When Cu3NbSe4 (space group I-42m) is calculated with HSE, the calculated smallest direct gap is 1.194 eV. Experimentally, Cu3NbSe4 (P-43m) has a smallest direct gap of 2.45 eV (powder, optical absorption). When C8H8N4O2 (space group P2_1/c) (at 1 GPa) is calculated with SG4, the calculated smallest direct gap is 4.405 eV. When copper aluminum telluride (space group Pmn2_1) is calculated with HSE, the calculated smallest direct gap is 1.062 eV. As measured, CuAlTe2 (I-42d) has a band gap of 2.06 eV (approximate). We ran r2SCAN+D3(BJ) on C7H7NO2S4 (space group P2_1/c) (at 1 GPa) and found that its calculated smallest direct gap is 1.485 eV. When C10H18 (space group P21/c) (at 0.5 GPa) is calculated with DFT-LDA, the calculated smallest direct gap is 5.860 eV. We ran HSE on Mg3Sn2Se2Te3 (space group C2/m) and found that its calculated smallest direct gap is 1.209 eV. We ran DD-r2SCANH on C10H12N2Se4 (space group P-1) and found that its calculated smallest direct gap is 4.447 eV. We ran LAK on Pb2ZnWO6 (space group Fm-3m) and found that its calculated smallest direct gap is 3.409 eV.